DFT results

At the optB88-vdW level, a two-dimensional crystal of trigonal ZrSeTe [No. 156] (1L) shows a density of states within about 0.2 eV of the Fermi level of 0.250 states/eV per atom.
At the GLLB-SC level, Ge2SSe [P21/m] shows a calculated smallest direct gap of 1.801 eV. Measurements on Ge2SSe (alloy, Pnma) find a smallest direct gap of 1.38 eV (polarised absorption and photoreflectance).
At the PET-MAD-S 1.6+D3(BJ) (machine-learned potential) level, monoclinic BiSbSeTe2 [No. 12] shows a lowest optical phonon at the zone centre (negative if imaginary) of 37.72 cm⁻¹.
According to DFT-HSE06, the (0 1 0) surface of monoclinic TaNbP2 [No. 7] (4.7 Å thick film) has a work function of 4.64 eV.